With PBEsol, we obtain for L12 Pt3Sn (Pm-3m) (-2.25% biaxial strain in the (110) plane) (remark: without LO-TO splitting) a top optical phonon of 188 cm-1.
Calculations on Ag1 La1 O2 (R-3m, no. 166) with PBE (remark: without LO-TO splitting) yield a top optical phonon of 550 cm-1.
With PBEsol, we obtain for Cd5 Hg1 S6 (P3m1, no. 156) (remark: without LO-TO splitting) a top optical phonon of 294 cm-1.
With PET-OMat-S (machine-learned potential), we obtain for rutile PbO2 (remark: without LO-TO splitting) a top optical phonon of 572 cm-1. In experiments on it, the highest zone-centre phonon is 653 cm⁻¹ (Raman).